WC gives tetrataenite (FeNi) (remark: doubtful: it includes the strain energy of another functional's geometry) an energy relative to the R-3m structure of -89.25 meV/atom.
GGA-PBEsol predicts that wurtzite aluminum phosphide (in the GaP lattice) has a calculated smallest direct gap of 2.299 eV. Experimentally, unstrained AlP (zincblende, F-43m) has a smallest direct gap of 3.58 eV (300 K).
GGA-PBEsol gives AlB3N2Sb2 (R3m) a density of 5.252 g/cm³, a mean distance to the nearest neighbour of 1.907 Å, a lattice constant a of 3.341 Å, a lattice constant c of 32.48 Å and a mean distance from the Sb site to its 4 nearest neighbours of 2.181 Å.
WC predicts that nickel oxide (NiO) (R-3m) ((11-20) biaxial strain, ε = +2.4%) has a largest spin moment on one atom of 1.303 μB. Measurements on unstrained NiO (rhombohedral, R-3m) find an ordered moment of 2 μB (for Ni, neutron diffraction).
GGA-PBE gives zinc-blende magnesium sulfide a bulk modulus of 56 GPa. In experiments on MgS (Fm-3m), the bulk modulus is 78.9 GPa (powder, high-pressure equation of state).
LDA predicts that Sc5GaN6 (P-6m2) has a calculated band gap of 0.86 eV.
GGA-PBE gives ordered TiSi0.5Ge0.5 (Pmmm) (15 GPa) a density of states within about 0.2 eV of the Fermi level of 0.534 states/eV per atom.
GGA-PBE predicts that cubic perovskite rubidium zinc fluoride (Pm-3m) ((110) biaxial strain, ε = +2%) has a mean electron mass of 0.42 electron masses.
GGA-PBEsol predicts that HfO5W (Pmn2_1) has a calculated band gap of 0.70 eV.
LDA gives CuO4Sn2Zn (P4mm) (remark: doubtful: it includes the strain energy of another functional's geometry) an energy of formation of -1.26 eV per atom.
PET-OMAD-S (machine-learned potential) gives ordered Ge0.9Sn0.1 (R3m) a lowest optical phonon at the zone centre (negative if imaginary) of 34.46 cm⁻¹.
GGA-PBE predicts that HfRuN2 (P4/mmm) has a volume of 10.8 Å³ per atom.
GGA-PBE gives GeSi5 (P2/m) (on the lattice of SnSi5) a mean distance to the nearest neighbour of 2.435 Å and a mean distance from the Ge site to its 4 nearest neighbours of 2.489 Å.
rev-vdW-DF2 predicts that Pt2S6Sn (P-3m1) (remark: doubtful: the gap is so narrow that the bands may be inverted) has a mean electron mass of 0.56 electron masses.
EAM (force field) gives ruthenium (Ru) ((10-10) biaxial strain, ε = -2.4%) an energy relative to the unstrained cell of 42.27 meV/atom and a mean in-plane stress, positive in tension of -22.38 GPa.
RPBE+SOC gives BaCdSn2 (Amm2) a calculated band gap of 0.00 eV.